{"formula": "CrPbO4", "sg": "Cmmm", "xc": "DFT (PBEsol)", "ρ_calc [g/cc]": 7.633, "mean nearest-neighbour (NN) spacing [Å]": 1.948, "lattice parameter a [Å]": 6.676, "b lattice parameter [Å]": 6.721, "unit-cell edge length c [Å]": 3.134, "mean bond length between the Pb site and its 6 nearest neighbours [Å]": 2.160, "measured": "CrPbO4 (monoclinic, P21/c): density = 6.12 g/cm³ (288 K)"}
{"formula": "GaVSe4", "sg": "Cmmm", "xc": "DFT (PBEsol)", "ρ_calc [g/cc]": 5.616, "mean nearest-neighbour (NN) spacing [Å]": 2.451, "lattice parameter a [Å]": 8.271, "b lattice parameter [Å]": 8.690, "unit-cell edge length c [Å]": 3.592, "mean bond length between the Se site and its 3 nearest neighbours [Å]": 2.492}
{"formula": "Sr4SbNbO8", "sg": "C2/m", "xc": "DFT (PBE)", "ρ_calc [g/cc]": 5.094, "mean nearest-neighbour (NN) spacing [Å]": 2.186, "lattice parameter a [Å]": 13.49, "b lattice parameter [Å]": 4.220, "unit-cell edge length c [Å]": 8.381, "angle β between the conventional lattice vectors a and c [°]": 108.7}
{"formula": "SnGeSb2Te5", "sg": "P1", "case": "P1 ordered phase, 44% dissimilar pairs", "xc": "DFT (PBEsol)", "ρ_calc [g/cc]": 6.402, "mean nearest-neighbour (NN) spacing [Å]": 2.918, "lattice parameter a [Å]": 7.407, "b lattice parameter [Å]": 7.408, "unit-cell edge length c [Å]": 11.32, "measured": "SnGeSb2Te5 (trigonal, P-3m1): density = 6.46 g/cm³ (X-ray density)"}
{"formula": "NiCoSi2", "sg": "P4/mmm", "xc": "DFT (PBE)", "ρ_calc [g/cc]": 6.542, "mean nearest-neighbour (NN) spacing [Å]": 2.420, "lattice parameter a [Å]": 2.800, "unit-cell edge length c [Å]": 5.625, "mean bond length between the Ni site and its 14 nearest neighbours [Å]": 2.600}
{"formula": "CaCu5-type YCu5", "xc": "DFT (PBEsol)", "ρ_calc [g/cc]": 7.859, "mean nearest-neighbour (NN) spacing [Å]": 2.535, "lattice parameter a [Å]": 4.969, "unit-cell edge length c [Å]": 4.018, "mean bond length between the Y site and its 18 nearest neighbours [Å]": 3.086, "measured": "a = 5.005, c = 4.097 Å (diffraction)"}
{"formula": "ordered Ga0.5Al0.5P", "sg": "P3m1", "xc": "DFT (PBE)", "ρ_calc [g/cc]": 3.155, "mean nearest-neighbour (NN) spacing [Å]": 2.382, "lattice parameter a [Å]": 3.884, "unit-cell edge length c [Å]": 6.389, "mean bond length between the P site and its 4 nearest neighbours [Å]": 2.385}
{"formula": "ordered Ba0.5Sr0.5TiO3", "sg": "Amm2", "xc": "DFT (PBEsol)", "ρ_calc [g/cc]": 5.601, "mean nearest-neighbour (NN) spacing [Å]": 2.096, "lattice parameter a [Å]": 7.540, "b lattice parameter [Å]": 3.069, "unit-cell edge length c [Å]": 10.68, "mean bond length between the Ti site and its 6 nearest neighbours [Å]": 1.994}
{"formula": "Zn3SiO5", "sg": "P4/nmm", "xc": "DFT (PBE)", "ρ_calc [g/cc]": 5.102, "mean nearest-neighbour (NN) spacing [Å]": 1.812, "lattice parameter a [Å]": 6.466, "unit-cell edge length c [Å]": 4.737, "average first-shell bond length around the Zn site [Å]": 2.170}
{"formula": "Ga2PCl", "sg": "R-3m", "xc": "DFT (PBEsol)", "ρ_calc [g/cc]": 4.403, "mean nearest-neighbour (NN) spacing [Å]": 2.606, "lattice parameter a [Å]": 3.761, "unit-cell edge length c [Å]": 19.01, "mean bond length between the Ga site and its 6 nearest neighbours [Å]": 2.701}
{"formula": "ordered Nb0.5Ta0.5Mo", "sg": "Fm-3m", "case": "-2% (001) biaxial strain", "xc": "DFT (PBEsol)", "ρ_calc [g/cc]": 12.17, "mean nearest-neighbour (NN) spacing [Å]": 2.744, "smallest first-neighbour distance of tantalum [Å]": 2.744, "distance from Ta to its farthest first-shell neighbor [Å]": 2.744, "perpendicular strain ε_⊥ along the (001) normal [%]": 1.702}
{"formula": "ordered Mg0.25Cd0.5Zn0.25Te", "sg": "P3m1", "xc": "DFT (PBEsol)", "ρ_calc [g/cc]": 5.274, "mean nearest-neighbour (NN) spacing [Å]": 2.738, "lattice parameter a [Å]": 4.497, "unit-cell edge length c [Å]": 14.83, "mean bond length between the Te site and its 4 nearest neighbours [Å]": 2.764}
{"formula": "Ga2AlAs3", "sg": "P3m1", "xc": "DFT (PBE)", "ρ_calc [g/cc]": 4.570, "mean nearest-neighbour (NN) spacing [Å]": 2.484, "lattice parameter a [Å]": 4.051, "unit-cell edge length c [Å]": 20.01, "mean bond length between the As site and its 4 nearest neighbours [Å]": 2.487}
{"formula": "Cd2BVO6", "sg": "R3", "xc": "DFT (PBEsol)", "ρ_calc [g/cc]": 5.680, "mean nearest-neighbour (NN) spacing [Å]": 1.679, "lattice parameter a [Å]": 5.062, "unit-cell edge length c [Å]": 15.12, "mean bond length between the Cd site and its 6 nearest neighbours [Å]": 2.305}
{"formula": "YGaAl2N4", "sg": "P2/m", "xc": "DFT (PBEsol)", "ρ_calc [g/cc]": 5.497, "mean nearest-neighbour (NN) spacing [Å]": 2.089, "lattice parameter a [Å]": 5.227, "b lattice parameter [Å]": 3.086, "unit-cell edge length c [Å]": 5.307, "angle β between the conventional lattice vectors a and c [°]": 108.6}
{"formula": "A15 Nb3Ir", "case": "-1.2% (001) biaxial strain", "xc": "DFT (r2SCAN)", "ρ_calc [g/cc]": 11.67, "mean nearest-neighbour (NN) spacing [Å]": 2.629, "smallest first-neighbour distance of iridium [Å]": 2.843, "distance from Ir to its farthest first-shell neighbor [Å]": 2.886, "perpendicular strain ε_⊥ along the (001) normal [%]": 0.705, "measured": "unstrained Nb3Ir (Pm-3n): density = 11.52 g/cm³"}
{"formula": "manganese arsenide (MnAs)", "sg": "P63/mmc", "case": "input structure: wurtzite (B4)", "xc": "DFT (PBEsol)", "remark": "not the ground state", "ρ_calc [g/cc]": 5.740, "mean nearest-neighbour (NN) spacing [Å]": 2.435, "lattice parameter a [Å]": 4.221, "unit-cell edge length c [Å]": 4.870, "shortest interatomic distance involving Mn [Å]": 2.435, "measured": "density = 6.18 g/cm³, a = 3.71, c = 5.691 Å (NiAs type, 293 K)"}
{"formula": "BAl5N5P", "sg": "P3m1", "xc": "DFT-LDA", "ρ_calc [g/cc]": 3.225, "mean nearest-neighbour (NN) spacing [Å]": 1.840, "lattice parameter a [Å]": 3.108, "unit-cell edge length c [Å]": 15.18, "mean bond length between the B site and its 4 nearest neighbours [Å]": 1.857}
{"formula": "MgAgP2", "sg": "P-6m2", "case": "at a pressure of 6 GPa", "xc": "DFT (PBE)", "ρ_calc [g/cc]": 4.245, "mean nearest-neighbour (NN) spacing [Å]": 2.442, "mean bond length between the P site and its 2 nearest neighbours [Å]": 2.442}
{"formula": "zinc-blende boron phosphide", "sg": "F-43m", "xc": "DFT-LDA", "ρ_calc [g/cc]": 3.049, "mean nearest-neighbour (NN) spacing [Å]": 1.948, "lattice parameter a [Å]": 4.499, "mean bond length between the B site and its 4 nearest neighbours [Å]": 1.948, "measured": "density = 2.97 g/cm³ (cubic), a = 4.538 Å (zincblende, 298 K)"}
{"formula": "Zn2SeTe", "sg": "P3m1", "xc": "DFT (PBE)", "ρ_calc [g/cc]": 5.273, "mean nearest-neighbour (NN) spacing [Å]": 2.536, "lattice parameter a [Å]": 4.212, "unit-cell edge length c [Å]": 6.916, "mean bond length between the Zn site and its 4 nearest neighbours [Å]": 2.586}
{"formula": "B1 zinc(II) selenide", "xc": "PBE+D3(BJ)", "ρ_calc [g/cc]": 6.514, "mean nearest-neighbour (NN) spacing [Å]": 2.640, "lattice parameter a [Å]": 5.280, "shortest interatomic distance involving Zn [Å]": 2.640, "measured": "ZnSe (F-43m): density = 5.26 g/cm³ (theoretical density)"}
{"formula": "YInN2", "sg": "I41/amd", "xc": "DFT (PBEsol)", "ρ_calc [g/cc]": 7.121, "mean nearest-neighbour (NN) spacing [Å]": 2.302, "lattice parameter a [Å]": 4.830, "unit-cell edge length c [Å]": 9.267, "mean bond length between the In site and its 2 nearest neighbours [Å]": 2.288}
{"formula": "GaBNAs", "sg": "P-6m2", "xc": "PBE+D3(BJ)", "ρ_calc [g/cc]": 4.421, "mean nearest-neighbour (NN) spacing [Å]": 1.902, "lattice parameter a [Å]": 3.294, "unit-cell edge length c [Å]": 6.773, "mean bond length between the As site and its 3 nearest neighbours [Å]": 1.902}
{"formula": "Na2ZnSiO4", "sg": "C2221", "xc": "DFT (r2SCAN)", "ρ_calc [g/cc]": 3.346, "mean nearest-neighbour (NN) spacing [Å]": 1.834, "lattice parameter a [Å]": 7.504, "b lattice parameter [Å]": 7.566, "unit-cell edge length c [Å]": 7.114, "mean bond length between the Zn site and its 4 nearest neighbours [Å]": 1.955, "measured": "Na2ZnSiO4 (Pc): density = 3.4 g/cm³ (single crystal)"}
{"formula": "silicon carbide (SiC)", "sg": "Cm", "xc": "DFT (PBE)", "ρ_calc [g/cc]": 3.138, "mean nearest-neighbour (NN) spacing [Å]": 1.752, "lattice parameter a [Å]": 10.97, "b lattice parameter [Å]": 2.809, "unit-cell edge length c [Å]": 4.538, "angle β between the conventional lattice vectors a and c [°]": 114.4, "measured": "SiC (6H, P63mc): density = 3210 kg/m³ (300 K)"}
{"formula": "Al4HfTiC5", "sg": "R3m", "xc": "DFT (PBEsol)", "ρ_calc [g/cc]": 5.282, "mean nearest-neighbour (NN) spacing [Å]": 2.049, "lattice parameter a [Å]": 3.276, "unit-cell edge length c [Å]": 40.02, "mean bond length between the Ti site and its 6 nearest neighbours [Å]": 2.254}
{"formula": "InBN2", "sg": "P-6m2", "xc": "DFT (r2SCAN)", "ρ_calc [g/cc]": 5.455, "mean nearest-neighbour (NN) spacing [Å]": 1.948, "lattice parameter a [Å]": 3.374, "unit-cell edge length c [Å]": 4.743, "mean bond length between the B site and its 5 nearest neighbours [Å]": 2.117}
{"formula": "magnesium aluminum oxide spinel", "case": "-1% (001) biaxial strain", "xc": "DFT (PBEsol)", "ρ_calc [g/cc]": 3.580, "mean nearest-neighbour (NN) spacing [Å]": 1.916, "smallest first-neighbour distance of aluminum [Å]": 1.913, "distance from Al to its farthest first-shell neighbor [Å]": 1.930, "perpendicular strain ε_⊥ along the (001) normal [%]": 1.137, "measured": "unstrained MgAl2O4 (spinel, Fd-3m): density = 3.55 g/cm³ (given as specific gravity)"}
{"formula": "LaAu3Al7", "sg": "R-3c", "xc": "DFT (PBE)", "ρ_calc [g/cc]": 7.368, "mean nearest-neighbour (NN) spacing [Å]": 2.676, "lattice parameter a [Å]": 8.198, "unit-cell edge length c [Å]": 21.34, "mean bond length between the La site and its 18 nearest neighbours [Å]": 3.360}
{"formula": "ordered Si2.5Ge0.5P4", "sg": "Pm", "xc": "DFT (r2SCAN)", "ρ_calc [g/cc]": 2.675, "mean nearest-neighbour (NN) spacing [Å]": 2.233, "lattice parameter a [Å]": 9.563, "b lattice parameter [Å]": 3.599, "unit-cell edge length c [Å]": 9.570, "angle β between the conventional lattice vectors a and c [°]": 119.7}
{"formula": "Pb7S2Se5", "sg": "R-3m", "xc": "DFT (PBE)", "ρ_calc [g/cc]": 7.768, "mean nearest-neighbour (NN) spacing [Å]": 3.066, "lattice parameter a [Å]": 4.352, "unit-cell edge length c [Å]": 74.64, "mean bond length between the Pb site and its 6 nearest neighbours [Å]": 3.078}